Calculations on BaNi2P2O8 (R-3) (+0.5% biaxial strain in the (10-10) plane) with vdW-DF-cx yield a largest local magnetic moment (spin contribution) of 1.547 μ_B. Experiment gives unstrained BaNi2P2O8 (R-3) an ordered moment of 2 μB (for Ni, 4.2 K, neutron diffraction).

With DFT-PBE, we obtain for TaScSr2O6 (P4/mmm) a volume of 13.5 Å³ per atom.

Calculations on AgBiF4 (Cmmm) with RPBE (remark: without LO-TO splitting) yield an ω_max(Γ) of 420 cm⁻¹.

With DFT (LDA), we obtain for Tl2SbBi (P4/mmm) (in the In2SbBi lattice) a bulk modulus B of 51 GPa.

Calculations on cubic tin monotelluride with SevenNet-0 (machine-learned potential) yield a volume of 32.9 Å³ per atom. In the lab, it shows a volume of 31.55 Å³/atom (diffraction).

With DFT-PBEsol, we obtain for GaIn3O6 (Pm) (+3% uniaxial strain along [100]) a strain-induced change in total energy of 5.127 meV atom⁻¹ and a uniaxial normal stress (compression negative) of 4.551 GPa.

With DFT-PBEsol, we obtain for hcp Cd (P63/mmc) a volume of 20.8 Å³ per atom. Experiment gives it a volume of 21.59 Å³/atom (diffraction).

With PBE+D3(BJ), we obtain for antimony(III) sulfide (Sb2S3) (C2/m) (uniaxial strain ∥ [100]: -1.5%) a strain-induced change in total energy of 0.530 meV atom⁻¹ and a uniaxial normal stress (compression negative) of -0.486 GPa.